{"compound": "Sn₃WO₆", "space_group": "R3m", "method": "r²SCAN", "formation energy [eV per atom]": -1.64}
{"compound": "NaAlSi", "space_group": "P4/nmm", "method": "r2SCANh", "volume [Å³ per atom]": 20.6, "lab value": "volume 21.03 Å³/atom (diffraction)"}